First-principles data

| Compound | Symmetry | System | expt. | Functional | Remark | Result |
|---|---|---|---|---|---|---|
| rhombohedral Ru₄Co | R3̄m, no. 166 | (0001) face, 10.6 Å slab | - | PBEsol | - | work function 5.0 eV |
| RhPt8 | I4/mmm | - | - | PBEsol | - | formation energy 0.0 eV per atom |
| hexagonal Pb₇F₁₂Cl₂ | P6̄, no. 174 | neutral F vacancy (7-fold site), pure-element reservoirs, 42-atom supercell | - | HSE06 | - | formation energy 4.9 eV |
| monoclinic ScHfAu₄ | C2/m, no. 12 | (0 1 0) face, 3.5 Å slab | - | r2SCAN+SOC | - | density of states within about 0.2 eV of the Fermi level 0.697 states/eV per atom |
| orthorhombic NaAcPb₂Se₃S | Imm2, no. 44 | - | - | HSE06 | - | mean distance from Se to its 6 nearest neighbours 3.076 Å |
| delafossite YCuO₂ | R3̄m, no. 166 | Ca at the Y position, site fraction 1/7 | undoped YCuO2 (phase not stated): optical gap = 3.5 eV | HSE06 | - | calculated widest gap near the Fermi level 3.464 eV; calculated gap between filled and empty levels 0.000 eV; net spin moment of the cell 1 μB; largest spin moment on one atom 0.187 μB |
| cubic Mg₂Rh₆C | Fm3̄m, no. 225 | B at the C position, site fraction 1/4 | - | PBEsol | - | density of states within about 0.4 eV of the Fermi level 0.769 states/eV per atom |
| NiAu2Sn4 | C2/m | (001) surface, 17.3 Å film | - | HSE06 | doubtful: it includes the strain energy of another functional's geometry | surface energy 0.9 J/m² |
| BaRh2F12 | P-1 | - | - | HISS | - | largest spin moment on one atom 1.219 μB |
| Mo | Im-3m | Ag substituting for Mo, 1 in 32 | - | HSE06 | doubtful | substitution energy 2.1 eV |
| tetragonal SnPbTi₂O₆ | I4mm, no. 107 | - | - | G0W0+BSE | - | binding energy of the lowest direct exciton 0.438 eV; energy of the lowest bright exciton 3.574 eV; onset of strong absorption (10 per μm) 3.512 eV; reflectance at 589 nm 17.17 %; refractive index at 589 nm 2.415 |
| Sr7H12Br2 | P-6 | I substituting for Br (15-fold site), 1 in 6 | - | CAM-B3LYP | - | calculated widest gap near the Fermi level 8.039 eV; calculated gap between filled and empty levels 8.039 eV |
| CaYS2 | P63/mmc | Zr substituting for Ca, 1 in 8 | - | r2SCAN+SOC | doubtful: the average over energy may be far from the value at the Fermi level itself, and can even change the other way | density of states within about 0.4 eV of the Fermi level 0.351 states/eV per atom |
| monoclinic In₂Ga₂N₃As | Cm, no. 8 | - | - | PBEsol | - | density of states within about 0.4 eV of the Fermi level 0.121 states/eV per atom |
| tetragonal Pd₅SnGe | P4/mmm, no. 123 | neutral Pd vacancy (11-fold site), pure-element reservoirs, 28-atom supercell | - | r2SCAN+D3(BJ)-ATM | - | formation energy 1.5 eV |
| monoclinic CaIrGaAl | C2/m, no. 12 | - | - | r²SCAN | - | lattice constant a 10.60 Å; lattice constant b 4.160 Å; lattice constant c 7.151 Å; density 6.932 g/cm³; mean distance to the nearest neighbour 2.620 Å; β of the conventional cell 90.67 ° |
| trigonal Zr₂Ta₂AlC₃ | P3m1, no. 156 | - | - | HSE06 | - | density of states within about 0.4 eV of the Fermi level 0.268 states/eV per atom |
| LaY2RhPd2Sn3 | Amm2 | (010) surface, 19.4 Å film | - | HSE03 | - | density of states within about 0.2 eV of the Fermi level 0.382 states/eV per atom |
| MgAl2SnO6 | R3 | - | - | MACE-MPA-0 (machine-learned potential) | - | elastic constant C44 83.68 GPa; highest zone-centre vibration of the computed cell 674.3 cm⁻¹; Poisson's ratio (Hill average) 0.273; longitudinal speed of sound in a polycrystal 7.939 km/s; transverse speed of sound in a polycrystal 4.433 km/s; elastic Debye temperature 680.3 K |
| monoclinic Fe₃Pt₄Ni₂ | C2/m, no. 12 | - | - | EAM (force field) | - | volume 12 Å³ per atom |
| antifluorite Mg₂Si | - | - | volume = 21.22 Å³/atom (diffraction) | revTPSS | - | volume 21 Å³ per atom |
| Au13Cu3 | Amm2 | neutral Au vacancy (site 6 of 7), 32-atom cell | - | HSE06 | - | density of states within about 0.4 eV of the Fermi level 0.226 states/eV per atom |
| Hf2Zn2Ga | P4/mbm | (100) surface, 6.4 Å film | - | SevenNet-l3i5 (machine-learned potential) | - | surface energy 1.3 J/m² |
| rhombohedral Sr₂NiGe | R3m, no. 160 | (112̄0) face, 4.2 Å slab | - | HSE06 | - | density of states within about 0.2 eV of the Fermi level 0.835 states/eV per atom |
| rhombohedral BaFe₂P₂O₈ | R3̄, no. 148 | Sb at the P position, site fraction 1/8 | - | vdW-DF-cx | - | net spin moment of the cell 32 μB; largest spin moment on one atom 3.580 μB |
| NiPd5InSn | Amm2 | - | - | PBEsol | - | density of states within about 0.4 eV of the Fermi level 0.729 states/eV per atom; energy of mixing from Ni6InSn and Pd6InSn in the P-6m2 structure 21.73 meV/atom |
| monoclinic Pd₆NiCu | C2/m, no. 12 | neutral Pd vacancy (next to 3 Cu, 1 Ni and 8 Pd), 32-atom host supercell | - | PBEsol | - | density of states within about 0.4 eV of the Fermi level 1.436 states/eV per atom; spin polarisation near the Fermi level -28.24 %; largest spin moment on one atom 0.930 μB |
| tetragonal Mg₃Zn₂Sn | P4/mmm, no. 123 | (1 1 0) face, 7.0 Å slab | - | HSE06 | - | density of states within about 0.2 eV of the Fermi level 0.318 states/eV per atom |
| rhombohedral RbHS | R3m, no. 160 | neutral interstitial Rb, pure-element reservoirs, 36-atom supercell | - | r²SCAN | doubtful: it includes the strain energy of another functional's geometry | formation energy 1.8 eV |
| ZrS₂Br₂ | - | Sb at the S position (site 1 of 2) in a sheet, 8.33% Sb substitution | - | PBEsol | - | net spin moment of the cell 1 μB; largest spin moment on one atom 0.170 μB |
| trigonal TaW₃S₂Se₆ | P3m1, no. 156 | Bi at the S position (site 2 of 2), site fraction 1/6 | - | rMS-RPBEl | doubtful: it includes the strain energy of another functional's geometry | substitution energy 2.5 eV |
| CaCO₃-IIIb | - | neutral Ca vacancy (8-fold site), 40-atom host supercell | - | PBEsol | - | net spin moment of the cell 2 μB; largest spin moment on one atom 0.132 μB |